1. hexagonal MoSn₂ (space group P6₂22): r²SCAN+rVV10 volume 20.6 Å3/atom
2. orthorhombic Al₄SiC₄ (space group Pnma): HSE volume 11.1 Å3/atom [observed: Al4SiC4 (P63mc): volume 11.20 Å³/atom (298 K, diffraction)]
3. BiIn3Te2 (space group I4/mmm): r²SCAN+rVV10 volume 29.8 Å3/atom
4. ilmenite NaBiO₃ (space group R3̄): r²SCAN volume 14.3 Å3/atom [observed: volume 14.30 Å³/atom (diffraction)]
5. tetragonal ScRuSn (space group I4/mmm): r²SCAN volume 20.4 Å3/atom
6. tetragonal Nb₇Mo₅ (space group P4/mmm): r²SCAN volume 16.9 Å3/atom
7. monoclinic double perovskite Sr₂CaMoO₆: r²SCAN+rVV10 volume 13.7 Å3/atom [observed: volume 13.79 Å³/atom (diffraction)]
8. monoclinic MnVSbO₆ (space group P2₁/c): r²SCAN+U volume 11.1 Å3/atom [observed: MnVSbO6 (Pbcn): volume 11.01 Å³/atom (diffraction)]
9. orthorhombic Rh₃Te₂ (space group Cmcm): vdW-DF3-opt2 volume 18.1 Å3/atom [observed: volume 17.70 Å³/atom (diffraction)]
10. SrSiF6 (space group R-3m): r²SCAN+rVV10 volume 11.4 Å3/atom
11. Ag2TiO3 (space group C2/c): HSEsol volume 13.1 Å3/atom [observed: volume 13.18 Å³/atom (diffraction)]
12. monoclinic Mg₃In₂S₆ (space group C2/m): HSE volume 20.1 Å3/atom
13. garnet-type Ca₃Zn₃Te₂O₁₂: r²SCANh volume 12.3 Å3/atom [observed: volume 12.60 Å³/atom (diffraction)]
14. monoclinic TaSe₃ (space group P2₁/m): r²SCAN+rVV10 volume 21.9 Å3/atom
15. hexagonal YTaB₄ (space group P6/mmm), spin polarisation off: r²SCAN volume 10.3 Å3/atom
16. orthorhombic InTe₂ (space group Cmcm): r²SCAN+rVV10 volume 30.8 Å3/atom
17. tetragonal Zr₄NiCu (space group I422): r²SCAN volume 18.6 Å3/atom
18. orthorhombic Nb₆GaC₄ (space group Cmcm): r²SCAN volume 13.0 Å3/atom
19. orthorhombic NiTe₂O₅ (space group Pnma): r²SCAN+U volume 14.4 Å3/atom [observed: volume 14.20 Å³/atom (diffraction)]
20. tetragonal LiLuO₂ (space group I4₁/amd): r²SCAN volume 11.8 Å3/atom
21. tetragonal RuRh₈ (space group I4/mmm): r²SCAN volume 13.7 Å3/atom
22. rhombohedral Y₈C₃N (space group R3̄m): rev-vdW-DF2 volume 22.0 Å3/atom
23. tetragonal SrMgCl₄ (space group I4₁/a): r²SCAN+rVV10 volume 25.6 Å3/atom
24. rhombohedral ordered HgTe₀.₈Se₀.₂ (space group R3m): r²SCAN+rVV10 volume 33.6 Å3/atom